Q: What does LDA give for the point defect P_N (3-fold site) in KH8N3 [C2221] (on 1 of 18 sublattice sites)?
A: The theoretical widest gap near the Fermi level is 1.972 eV and the theoretical gap between filled and empty levels is 1.972 eV.

Q: What does rMS-RPBEl give for Zr substituting for Sc in LaScAl4 [F-43m] (1 in 4)?
A: The substitution energy is 0.01 eV.

Q: What does HISS give for the (100) surface plane of Au4In2SnSb [I4/mmm] (film 8.4 angstroms in thickness) (remark: doubtful: it includes the strain energy of another functional's geometry)?
A: The surface energy is 0.40 J/m².

Q: What does HSE06 give for the neutral point defect V_Au (next to 3 Au, 4 Rh and 7 Zn) in Rh2Au3Zn4 [P-3m1] (36-site supercell)?
A: The density of states within about 0.4 eV of the Fermi level is 0.210 states/eV per atom.

Q: What does HSE06 give for the neutral point defect Si_i in Ge5Si [P2/m] (72-site supercell)?
A: The theoretical widest gap near the Fermi level is 0.693 eV.

Task: estimate the r²SCAN result for HfNbC [Cm].
Answer: formation energy -0.68 eV per atom

Q: What does LDA give for RbCo2Se2 [I4/mmm]?
A: The density of states within about 0.4 eV of the Fermi level is 0.908 states/eV per atom, the spin polarisation near the Fermi level is 21.94 % and the largest spin moment on one atom is 0.769 μB.
When it is measured, the ordered moment is 0.59 μB (single crystal, for Co, SQUID-VSM magnetisation).

Task: estimate the HSE06 result for the (010) surface of SrZnO2 [Pnma] (6.6 Å film).
Answer: mean distance to the nearest neighbour 2.050 Å, distance between the film's outermost nuclei 7.681 Å and shortest distance between two atoms 1.862 Å